DFT results

With HSE06, we obtain for electrons as charge carriers in strontium germanate [#2] a maximum PF/τ at 300 K of 2.7 ×10¹⁰ W/(m K² s), a maximum PF/τ at 600 K of 7.5 ×10¹⁰ W/(m K² s) and a maximum PF/τ at 900 K of 14 ×10¹⁰ W/(m K² s).

With r2SCAN, we obtain for Rb2Pt(CN)4 [Imma] a static k value of 5.0.

With r2SCAN with spin–orbit coupling, we obtain for holes in Ag2Al2SeS3 [C2] a thermopower S with 1e+18 carriers/cm³ at 900 K of 812 μV K⁻¹, a thermopower S with 1e+19 carriers/cm³ at 900 K of 614 μV K⁻¹, a thermopower S with 1e+20 carriers/cm³ at 900 K of 415 μV K⁻¹ and a thermopower S with 1e+21 carriers/cm³ at 900 K of 216 μV K⁻¹.

Calculations on holes in the valence band of La₆UO₁₂ [#148] with HSE06 with spin–orbit coupling (remark: The holes are so heavy that they may hop rather than move in bands, which the calculation assumes) yield a maximum PF/τ at 300 K of 18 ×10¹⁰ W/(m K² s), a maximum PF/τ at 600 K of 18 ×10¹⁰ W/(m K² s) and a maximum PF/τ at 900 K of 16 ×10¹⁰ W/(m K² s).

With r2SCAN+U, we obtain for ScWO₄ [#65] an average on-site IFC (Sc) of 229 N/m, an average on-site IFC (W) of 502 N/m and an average on-site IFC (O) of 224 N/m.

Calculations on Co(CH₄N₂S)₂(SCN)₂ [#2] with r2SCAN+rVV10 and HSE06 yield an ε∞ of 3.53, an ionic contribution to the dielectric constant of 2.51, a refractive index (RI) of 1.88, a double refraction of 0.384, an optical reflectivity at photon energies below Eg of 0.093 and an electronic part of the polarisability (αel) of 29.5 Å³ per formula unit.

Calculations on magnesium gallium selenide [#82] with r2SCAN and r2SCAN+rVV10 yield an ordinary refractive index of 2.409 and a n (E ∥ c) of 2.474.

With r2SCAN, we obtain for Heusler Rh₂CuSn [#225] a phonon cut-off frequency ν_max of 238 cm^-1, a centroid of the phonon DOS of 158 cm^-1, a TD derived from the average phonon frequency of 302 K, a largest phonon DOS gap of 0 cm^-1, a ZPVE of 29.3 meV atom⁻¹ and a specific heat at constant volume at 298 K of 0.244 kJ/(kg K).

With r2SCAN+U and HSE06, we obtain for CaV4O10 [Pmm2] (remark: signs depend on the cell's orientation) a piezoelectric constant e15 of 0.06 C/m2, a piezoelectric constant e24 of -0.16 C/m2, a piezoelectric constant e31 of 0.11 C/m2, a piezoelectric constant e32 of -0.05 C/m2 and a piezoelectric constant e33 of 0.12 C/m2.

With r2SCAN, we obtain for ErAsTe [Pnma] a wavenumber of the highest-lying longitudinal polar phonon of 173 cm^-1.

Calculations on ordered InAs₀.₇₅P₀.₂₅ [#25] (at a temperature of 600 K) with r2SCAN+rVV10 yield a median phonon MFP for thermal transport of 290 nm, a median heat-carrier speed of 2.3 km/s and a median phonon lifetime (heat-carrying modes) of 120 ps.

With r2SCAN, we obtain for LaAuO₃ [#11] (at a temperature of 300 K) a phonon thermal conductivity of 11 W/m-K, a lattice thermal conductivity κl in the absence of isotopic disorder of 11 W/m-K, a κ_lat (grain size 100 nm) of 6.3 W/m-K, a lattice contribution to the thermal diffusivity of 5.1 mm²/s, a heat capacity at constant volume (Cv) of 2.12 MJ/(m³ K) and a heat-capacity-weighted anharmonic linewidth-to-frequency ratio in percent of 1.7.

With r2SCAN, we obtain for CaF2 [Pnma] (at 300 K) a third- to second-order force ratio F3/F2 in percent at classical thermal displacements of 17, a 4ph percentage of the scattering rate of heat-carrying modes of 16 and a percentage contribution of tunneling to thermal conductivity of 23.

With HSE06 with spin–orbit coupling, we obtain for molybdenum trioxide [#63] a thermoelectric power of the undoped crystal parallel to the a axis at 600 K of -693 μV K⁻¹, a thermoelectric power of the undoped crystal parallel to the a axis at 900 K of -478 μV K⁻¹, an intrinsic Seebeck coefficient along the b axis at 600 K of -648 μV K⁻¹, an intrinsic Seebeck coefficient along the b axis at 900 K of -356 μV K⁻¹, a Sc (undoped, 600 K) of -617 μV K⁻¹ and a Sc (undoped, 900 K) of -418 μV K⁻¹.

With r2SCAN, we obtain for La₂MgPtO₆ [#148] a √⟨u²⟩ per Cartesian component for La at 298 K of 0.078 Å, a √⟨u²⟩ per Cartesian component for Mg at 298 K of 0.068 Å, a √⟨u²⟩ per Cartesian component for Pt at 298 K of 0.051 Å and a √⟨u²⟩ per Cartesian component for O at 298 K of 0.097 Å.

Calculations on SbPS [#1] with r2SCAN and r2SCAN+rVV10 yield a maximum Pockels coefficient r_max of 7.40 pm/V, a largest product of the cubed refractive index and the Pockels coefficient of 212 pm/V and a highest n³r normalized by the relative permittivity in the field direction of 19.8 pm/V.

Calculations on TeO3 [Pnna] with HSE06 yield an ε∞ of 3.63, a refractive index (RI) of 1.90, a double refraction of 0.156, an optical reflectivity at photon energies below Eg of 0.097 and an electronic part of the polarisability (αel) of 5.77 Å³ per formula unit.

With r2SCAN+U, we obtain for NiCrF6 [R-3] (at 300 K) a phonon frequency below which 50% of the heat is carried of 71 cm^-1 and a phonon frequency below which 90% of the heat is carried of 174 cm^-1.

Calculations on alpha-AgSbS2 [C2/c] with r2SCAN yield an ε∞ of 8.27, an ionic contribution to the dielectric constant of 6.48, a refractive index (RI) of 2.88, a double refraction of 0.328, an optical reflectivity at photon energies below Eg of 0.234 and an electronic part of the polarisability (αel) of 16.4 Å³ per formula unit. In experiments on it, the size of the birefringence is 0.45 (miargyrite, at 589 nm).

Calculations on Gd(OH)3 [P63/m] with r2SCAN (remark: without LO-TO splitting) yield a maximum zone-center phonon frequency (no LO-TO splitting) of 3796 cm^-1. Experimentally, Gd(OH)3 (P63/m) has a highest zone-centre phonon of 3615 cm⁻¹ (nanostructure, FTIR).

With HSE06 with spin–orbit coupling, we obtain for Ge7Si25 [P1] an intrinsic Seebeck coefficient at 600 K of -1 μV K⁻¹ and an intrinsic Seebeck coefficient at 900 K of 11 μV K⁻¹.

Calculations on holes in the valence band of B₆C [#166] with r2SCAN with spin–orbit coupling (remark: The undoped crystal's own electrons and holes change the coefficient by 10 μV/K or more up to 10²¹ per cm³ at 300 K, up to 10²¹ at 600 K and up to 10²¹ at 900 K, and the second set's often at heavier doping and lower temperature too. Those values hang on the overlap, and on giving electrons and holes the same relaxation time. r2SCAN can close a real gap) yield a thermopower S with 1e+18 carriers/cm³ at 300 K of 47 μV K⁻¹, a thermopower S with 1e+19 carriers/cm³ at 300 K of 47 μV K⁻¹, a thermopower S with 1e+20 carriers/cm³ at 300 K of 51 μV K⁻¹ and a thermopower S with 1e+21 carriers/cm³ at 300 K of 56 μV K⁻¹.

Calculations on AuAlSe₂ [#84] (at a temperature of 300 K) with r2SCAN+rVV10 yield a phonon thermal conductivity of 2.3 W/m-K, a lattice thermal conductivity κl in the absence of isotopic disorder of 2.4 W/m-K, a κ_lat (grain size 100 nm) of 1.8 W/m-K, a lattice contribution to the thermal diffusivity of 1.7 mm²/s, a heat capacity at constant volume (Cv) of 1.40 MJ/(m³ K) and a heat-capacity-weighted anharmonic linewidth-to-frequency ratio in percent of 1.7.

Calculations on Mg₂NiO₄ [#74] (at a temperature of 600 K) with r2SCAN+U yield a phonon frequency below which 50% of the heat is carried for a grain size of 100 nm of 130 cm^-1 and a phonon frequency below which 90% of the heat is carried for a grain size of 100 nm of 348 cm^-1.

With r2SCAN+rVV10, we obtain for orthorhombic copper germanate [#51] (at a temperature of 600 K) a phononic part of the thermal conductivity for heat flow along the crystallographic a axis of 2.6 W/m-K, a lattice thermal conductivity κl in the b direction of 9.5 W/m-K and a c-axis lattice thermal conductivity of 1.9 W/m-K.

With r2SCAN and r2SCAN+rVV10, we obtain for HfGeTe₄ [#36] a wavenumber of the highest-lying longitudinal polar phonon of 230 cm^-1.

With r2SCAN, we obtain for BaSrCr₂O₈ [#148] a frequency of the strongest IR mode of 906 cm^-1, a band strength A of the most intense IR absorption of 3465 km/mol, a combined IR intensity of all vibrational modes of 5658 km/mol and a wavenumber of the highest-lying longitudinal polar phonon of 984 cm^-1.

Calculations on L10-ordered MnGa with r2SCAN yield a volume per atom of 14.1 Å³/atom.

With HSE06 with spin–orbit coupling, we obtain for electrons in FeSn2(CN)6 [P-3] a thermopower S with 1e+18 carriers/cm³ at 900 K of -802 μV K⁻¹, a thermopower S with 1e+19 carriers/cm³ at 900 K of -604 μV K⁻¹, a thermopower S with 1e+20 carriers/cm³ at 900 K of -406 μV K⁻¹ and a thermopower S with 1e+21 carriers/cm³ at 900 K of -212 μV K⁻¹.

Calculations on electrons as charge carriers in AgMoO₃F [#11] with HSE06 with spin–orbit coupling yield a thermopower S with 1e+18 carriers/cm³ at 300 K of -602 μV K⁻¹, a thermopower S with 1e+19 carriers/cm³ at 300 K of -405 μV K⁻¹, a thermopower S with 1e+20 carriers/cm³ at 300 K of -218 μV K⁻¹ and a thermopower S with 1e+21 carriers/cm³ at 300 K of -103 μV K⁻¹.

With r2SCAN+rVV10, we obtain for CsBa2Br5 [P21/c] (at 300 K) a phonon frequency below which 50% of the heat is carried for a grain size of 100 nm of 23 cm^-1 and a phonon frequency below which 90% of the heat is carried for a grain size of 100 nm of 79 cm^-1.

With r2SCAN+rVV10 and r2SCAN, we obtain for DyCo(CN)₆·4H₂O [#63] a frequency of the strongest IR mode of 3493 cm^-1, a band strength A of the most intense IR absorption of 3388 km/mol, a combined IR intensity of all vibrational modes of 13128 km/mol and a wavenumber of the highest-lying longitudinal polar phonon of 3751 cm^-1.